First-principles data

HgZn4S3Se2 in Imm2, +2.4% biaxial strain in the (100) plane, other dimensions held
functional: HSE06
calculated VBM–CBM gap: 1.8 eV

C6H6AlIO2 in No. 2, at 2 GPa
functional: HSE06+D3
calculated VBM–CBM gap: 3.8 eV

In2Ga3AlAs6 in No. 21, +3% biaxial strain in the (001) plane
functional: HSE06
calculated VBM–CBM gap: 0.7 eV

Rb2MgBr2Cl2 in I4/mmm
functional: optB88-vdW
calculated VBM–CBM gap: 4.2 eV

Ba2LaTaO6 in No. 148, -1.5% biaxial strain in the (11-20) plane
functional: HSE06
remark: doubtful: the cells may differ in a second way, such as a distortion that only some of them made, so their differences needn't come from the stated change
calculated VBM–CBM gap: 5.1 eV

LaNiO6Br in No. 149, spins up-up-down
functional: HSE06
calculated VBM–CBM gap: 2.0 eV

HgAsP in No. 5, -2.4% uniaxial strain along [010]
functional: r2SCAN
calculated VBM–CBM gap: 0.0 eV

beta-trilithium tantalate
functional: DD-RSH-CAM
calculated VBM–CBM gap: 7.7 eV
experiment: smallest direct gap 4.85 eV (diffuse reflectance)